DFT results

| formula | symmetry | method | theoretical band gap [eV] | observed |
|---|---|---|---|---|
| WMoSe4 | P-6m2, #187 | B3LYP | 1.74 | Mo0.5W0.5Se2 (monolayer, P63/mmc): optical gap = 1.65 eV (monolayer, 12 K, photoluminescence) |